Computed values

PtRhNiAl3 in P4mm / SevenNet-l3i5 (machine-learned potential) / formation energy: -0.92 eV per atom
Ag$_{3}$Nb$_{4}$ in P6/mmm, #191 / RPA@r2SCAN / formation energy: 0.31 eV per atom
CdLi$_{2}$GeSe$_{3}$Te in Cm, #8 / MACE-MPA-0 (machine-learned potential) / formation energy: -0.70 eV per atom
Zr2CoNiSi2 in R-3m / AM05 (remark: doubtful: it includes the strain energy of another functional's geometry) / formation energy: -0.37 eV per atom
Zr$_{3}$S$_{3}$Se$_{2}$Te in P3m1, #156 / r2SCAN+D3(BJ) / formation energy: -1.62 eV per atom
AgTa in P4/nmm, #129 / PBEsol / formation energy: 0.26 eV per atom
Ni$_{4}$LaCaGe$_{4}$ in P4/mmm, #123 / MACE-MPA-0 (machine-learned potential) / formation energy: -0.62 eV per atom
TiMg$_{8}$Si$_{3}$S$_{16}$ in Pm, #6 / r2SCAN+rVV10 (remark: doubtful: it includes the strain energy of another functional's geometry) / formation energy: -1.44 eV per atom
ZnPb$_{3}$SSe$_{3}$ in Cm, #8 / LDA (remark: doubtful: it includes the strain energy of another functional's geometry) / formation energy: -0.47 eV per atom
Mn$_{5}$VTa$_{4}$ in P4/mmm, #123 / TM (remark: doubtful: it includes the strain energy of another functional's geometry) / formation energy: -0.27 eV per atom
SrSO$_{3}$ in P2$_{1}$/m, #11 / PBEsol / formation energy: -2.31 eV per atom; vs lab value: SrSO3 (phase not stated): formation enthalpy -1177 kJ/mol (298 K)
L-cysteine form I (C$_{3}$H$_{7}$NO$_{2}$S) / HSE06+D3(BJ) (remark: doubtful: it includes the strain energy of another functional's geometry) / formation energy: -0.49 eV per atom; vs lab value: formation enthalpy -0.395 eV per atom